formula & space group & system & method & volume [Å³/atom] & measured \\
\hline
CaIrO3-type Fe$_2$O$_3$ & - & under biaxial strain of -1.2% in the (010) plane & rigid-ion Morse (force field) & 8.8 & unstrained Fe2O3 (R-3c): volume 10.04 Å³/atom (diffraction) \\
C$_{20}$H$_8$Cl$_2$Mn$_2$O$_8$S$_2$ & P$\bar{1}$ & - & rVV10 & 13.0 & volume 13.38 Å³/atom (133 K, diffraction) \\